Simulation summary

* monoclinic HgO (C2/c): SevenNet-0+D3(BJ) (machine-learned potential) cell volume per atom 16.7 Å³ per atom [lab value: HgO (Imm2): volume = 16.13 Å³/atom (diffraction)]
* U2Cu4As5 (I4/mmm), (101) surface, 3.9 Å film: r2SCAN electronic density of states near the Fermi level (within about 0.2 eV) 0.623 states/eV per atom, spin polarization near the Fermi level 30.09 %, largest local magnetic moment (spin contribution) 1.855 μ_B